Simulation summary

In experiments on unstrained AlAs (zinc blende, F-43m), the highest zone-centre phonon is 363 cm⁻¹ (Raman). RPBE gives wurtzite aluminum arsenide (P63mc) (-3.6% axial strain in the [11-20] direction) (remark: without LO-TO splitting) a highest phonon wavenumber at q = 0 (without LO–TO splitting) of 353 cm-1.
PET-MAD-S 1.6 (machine-learned potential) predicts that Sn6GeSi9 (R3m) (remark: without LO-TO splitting) has a highest phonon wavenumber at q = 0 (without LO–TO splitting) of 473 cm-1.
HSE06@PBE predicts that KNaPt4Se3S3 (Cm) (+1.6% biaxial strain parallel to (001), zero out-of-plane strain) has a calculated electronic band gap of 1.66 eV.
DFT-PBEsol gives Al3PAs2 (P3m1) a wavenumber of the lowest-lying optical phonon at the Brillouin zone centre (negative if imaginary) of 65.32 cm-1, an average high-frequency dielectric constant of 9.108, a n_avg (long-wavelength limit, mean over directions) of 3.018 and a refractive index difference n_e − n_o of -0.002.
DFT-PBE predicts that BiRuLa2O6 (R3) has an E_f of -2.09 eV per atom.
PET-OMat-S (machine-learned potential) predicts that CoCuSi2 (Pmn21) (remark: doubtful: it relaxed to a cell whose proportions differ from the given one's by over 8%) has a cell volume per atom of 12.5 Å³/atom.
rev-vdW-DF2 gives YbGePCl (R3m) an a-axis length of 3.812 Å, a unit cell dimension c of 22.76 Å, a volumetric mass density of 5.429 g/cm³ and a nearest-neighbor distance averaged over all atoms of 2.608 Å.
DFT-PBE predicts that B2 YRh (Pm-3m) has a polycrystalline longitudinal sound velocity of 4.457 km s⁻¹, a polycrystalline transverse sound velocity of 2.115 km s⁻¹ and an elastic Debye temperature θ_D of 260.1 K.
GLLB-SC gives Zn4GeSiO8 (I-4) (-0.75% axial strain in the [001] direction) a calculated electronic band gap of 4.67 eV.
DFT-PBEsol predicts that corundum-type gallium oxide (-0.8% (0001) biaxial strain) has a reciprocal of the direction-averaged inverse hole effective mass of 1.311 m_0, an energy relative to the unstrained structure of 1.923 meV atom⁻¹ and a direction-averaged in-plane stress σ_ip (positive for tension) of -3.712 GPa.
SCAN gives PtNiAl2 (P21) (+1.6% biaxial strain parallel to (010), zero out-of-plane strain) (remark: doubtful) an electronic DOS in a window of about ±0.2 eV centered on the Fermi energy of 0.202 states/eV per atom.
DFT-PBEsol gives MgZn4O5 (I-4) a cell volume per atom of 11.8 Å³/atom.